Computed values

formula & space group & experiment & method & room-temperature resistivity [uOhm cm] \\
\hline
LiAu$_{2}$ & No. 139 & - & PBEsol & 3.8 \\
Li$_{2}$PdPtH$_{2}$ & No. 123 & - & r2SCAN & 3.7 \\
TiIn & No. 123 & - & PBEsol & 16.5 \\
La3SnN & Pm-3m & - & r2SCAN & 44.2 \\
YbIn2Sn & P4/mmm & - & r2SCAN & 13.1 \\
Zr$_{6}$RhBi$_{2}$ & No. 189 & - & r2SCAN & 53.6 \\
BaSrPt$_{2}$ & No. 51 & - & PBEsol & 33.6 \\
ZrCu$_{2}$P$_{2}$ & No. 164 & - & PBEsol & 18.9 \\
LaOs$_{2}$SiP & No. 107 & - & r2SCAN & 28.9 \\
Ti$_{2}$SiC MAX phase & - & - & r2SCAN & 17.6 \\
LaPdCuSi$_{2}$ & No. 119 & - & PBEsol & 13.5 \\
NbReSi & P-62m & - & r2SCAN & 116.5 \\
CaNiZnSi$_{2}$ & No. 119 & - & PBEsol & 11.3 \\
ThCr2Si2-type BaRu2As2 & I4/mmm & resistivity 170 μΩ cm (polycrystal, 310 K, DC four-probe) & r2SCAN & 28.6 \\
MgAgSb & F-43m & - & r2SCAN & 33.0 \\
Ni$_{4}$Be$_{2}$H & No. 123 & - & r2SCAN & 6.8 \\